| crystal | space group | system | experiment | theory | remark | result |
|---|---|---|---|---|---|---|
| InGaSe2 | R3m | sheet, 1 layer | - | PET-OMat-S+D3(BJ) (machine-learned potential) | - | cleavage energy 0.30 J m⁻² |
| InBF4 (indium(I) tetrafluoroborate) | Pnma | O incorporated on the F sublattice (site 3 of 3), substitution level 1/16 | - | HSE06@PBE | - | computed width of the largest electronic gap close to EF 2.698 eV; computed gap between the highest occupied and lowest unoccupied levels 1.557 eV; largest single-site spin moment (m_max) 0.276 Bohr magnetons |
| Ta2Se | P4/nmm | - | - | DFT (PBEsol) | - | formation energy per atom -0.47 eV per atom |
| Mo2ReS3Se3 | Cm | sheet, 2 layers | - | vdW-DF2 | - | computed band gap 0.00 eV |
| CoNiCu2 | Cm | - | - | DFT (PBE) | - | formation energy per atom 0.09 eV per atom |
| CrS2 (chromium disulfide) | I-42d | (110)-oriented surface, 5.4 Å thick film | - | DFT-LDA | - | N(E) within ~0.2 eV of EF 0.627 states/eV per atom; spin polarization near the Fermi level 71.92 %; largest single-site spin moment (m_max) 2.871 Bohr magnetons |
| (110) Heusler FeCo2In surface | - | 4.2 Å thick film | - | DFT (PBE) | - | net magnetization 1.36 Bohr magnetons per atom |
| SrF2 (strontium difluoride) | - | (111)-cut slab, ~10 Å thick | - | r2SCAN meta-GGA | - | ionization potential (IP) 8.07 eV |
| Ag | Fm-3m | (111) surface, 4.8 Å film | Ag (Fm-3m): mean surface energy 1.14 J/m² (crystal-vapor) | EAM (force field) | - | surface energy per unit area 0.91 J m⁻² |
| (001) rock salt lutetium monosulfide surface | Fm-3m | 10.6 Å thick film | - | DFT (PBEsol) | - | work function φ 2.53 eV |
| P (elemental phosphorus) | - | substitutional Si atom in a sheet, substitution level 1/32 | - | HSE06 hybrid DFT | - | electron affinity χ 4.62 eV |
| (110) GaVS4 surface | Cmcm | 16.9 Å thick film | - | DFT (PBEsol) | - | computed minimum vertical band gap 0.625 eV |
| (110) HfZrN2 surface | P4/mmm | 6.8 Å thick film | - | DFT (PBEsol) | - | mean nearest-neighbour distance 2.199 Å; separation of the film's two opposite outermost atomic planes 4.753 Å; minimum atomic pair distance r_min 2.119 Å |
| (11-20) PtAs surface | P63/mmc | 5.8 Å thick film | - | DFT (PBE) | - | computed band gap 0.00 eV |
| SiGe | P3m1 | neutral Ge vacancy (site 1 of 4), 32-atom cell, Ge-rich | - | RPBE | - | ΔEf 3.18 eV |
| (100) CoMnCTe surface | Pmn21 | 7.4 Å thick film | - | DFT (PBEsol) | - | N(E) within ~0.2 eV of EF 0.774 states/eV per atom; spin polarization near the Fermi level -17.75 %; largest single-site spin moment (m_max) 2.479 Bohr magnetons |
| CoNi2Si6 | Immm | Ge incorporated on the Si sublattice (next to 2 Co and 2 Ni), Ge doping level: 8.33% | - | DFT (PBE) | - | N(E) within ~0.4 eV of EF 0.210 states/eV per atom |
| (11-20) Al3BiAsSb surface | P3m1 | 6.4 Å thick film | - | DFT-LDA | - | ionization potential (IP) 5.10 eV |
| W2Mo2S3Se5 | P3m1 | Sc incorporated on the W sublattice (next to 6 Se), substitution level 1/6 | - | PET-OMat-S+D3(BJ) (machine-learned potential) | - | energy of substitution -0.66 eV |
| MnFeGaAs | P21 | - | - | DFT (PBEsol) | - | mean atomic volume 12.6 A^3/atom |
| Sc2CaSnO6 | R3 | - | - | DFT (PBE) | - | lattice parameter a 5.499 Å; lattice parameter c 14.68 Å |
| CdZnS2 | R3m | - | - | DFT (PBEsol) | - | lattice parameter a 3.941 Å; lattice parameter c 19.56 Å |
| EuGaAl2As | P3m1 | Hg substituting for Al (7-fold site), 1 in 12 | - | r2SCAN meta-GGA | - | net spin magnetisation per cell 41.63 Bohr magnetons; largest single-site spin moment (m_max) 6.786 Bohr magnetons |
| Cr2Br3Cl3 | - | freestanding sheet | - | HSEsol | - | computed band gap 3.49 eV |
| In4Se3S | C2/m | sheet, 2 layers | - | r2SCAN+D3(BJ) | - | mean nearest-neighbour distance 2.600 Å; thickness excluding van der Waals radii 13.72 Å; average interlayer distance d 8.375 Å |
| LaPd2Ge2 | I4/mmm | neutral O at an interstitial site, supercell of 25 atoms | - | r2SCAN meta-GGA | - | N(E) within ~0.4 eV of EF 0.477 states/eV per atom |
| InGaSeTe | P-6m2 | Bi substituting for Se, 25% Bi | - | r2SCAN+rVV10 | doubtful | net spin magnetisation per cell 0.306 Bohr magnetons; largest single-site spin moment (m_max) 0.137 Bohr magnetons |
| LaTiGe2 | Cmcm | - | - | r2SCAN meta-GGA | doubtful: it includes the strain energy of another functional's geometry | formation energy per atom -0.75 eV per atom |
| WMoS2Se2 | Cm | - | WMoS2Se2 (alloy, P63/mmc): optical gap 1.74 eV (nanostructure, UV-Vis absorbance) | GLLB-SC | - | computed band gap 1.29 eV |
| Li6TeO6 (lithium orthotellurate) | R-3 | - | - | HSE06@PBE | - | computed band gap 4.35 eV |
| SbSeI (antimony selenide iodide) | Pnma | P incorporated on the Se sublattice, substitution level 1/8 | - | MACE-MPA-0+D3(BJ) (machine-learned potential) | - | energy of substitution 1.32 eV |
| Cd6MgHg5S6Te6 | P31m | - | - | HSE06 hybrid DFT | - | computed band gap 0.27 eV |